Simulation summary

Compound, Symmetry, System, Method, Remark, Result, observed
Rb₂NiCl₅, "I4mm, no. 107", -, DFT (PBEsol), -, softest optical mode frequency at q = 0 (negative if unstable) 42.48 1/cm, -
KUCuS₃, "Cmcm, no. 63", -, HSE06 hybrid DFT, -, largest on-site spin moment 1.872 μB, -
tungsten(V) oxide (W₂O₅), "C2/c, no. 15", -3% biaxial strain in the (001) plane, r2SCAN meta-GGA, -, mean atomic volume 11.4 Å3/atom, -
orthorhombic PVO₄, "Cmcm, no. 63", spins up-up-down-down, DFT-LDA, -, largest on-site spin moment 1.775 μB; E − E(FM start) -10.39 meV per V atom, "PVO4 (Cmcm): ordered moment = 0.8 μB (for V, at 2 K, by neutron diffraction, on a powder)"
Al₂GeSe, "I4̄2d, no. 122", -1.6% biaxial strain in the (001) plane, optB88-vdW, -, calculated direct band gap 1.392 eV, -
Cs₂LiInCl₆, "Fm3̄m, no. 225", on the lattice of Cs2LiFeCl6, r2SCAN meta-GGA, doubtful, orientationally averaged effective hole mass (harmonic average) 1.317 m₀, -
CsAuSe2, P4/mbm, at 1.5 GPa, MACE-MPA-0+D3(BJ) (machine-learned potential), -, mean atomic volume 30.4 Å3/atom, -
Ag₂SiSe₂S, "Cmc2₁, no. 36", -, vdW-DF2, -, orientationally averaged effective hole mass (harmonic average) 0.996 m₀, -
CdClI, "P2/m, no. 10", -, r²SCAN+D3(BJ), -, calculated density 4.983 g cm⁻³; avg. NN distance r_NN 2.757 Å; lattice parameter a 6.558 Å; b-axis length 4.104 Å; c-axis lattice parameter 6.878 Å; β (conventional cell) 98.38 °, -
SiCl₃At, "Pmn2₁, no. 31", on the lattice of SiBr3At, r²SCAN+D3(BJ), -, calculated direct band gap 4.206 eV, -
Ti₃Cu, "Pm3̄m, no. 221", +0.5% biaxial strain in the (110) plane, DFT (PBEsol), -, average DOS within approximately ±0.2 eV of the Fermi level 1.671 states/eV per atom; average v_F 1.635 10⁵ m/s; energy relative to the unstrained structure 0.061 meV atom⁻¹, -
La₄ZnAg₂Ga, "R3̄m, no. 166", R-3m order with 50% unlike pairs, r2SCAN meta-GGA, -, calculated density 6.913 g cm⁻³; avg. NN distance r_NN 3.251 Å; lattice parameter a 5.352 Å; c-axis lattice parameter 52.66 Å, -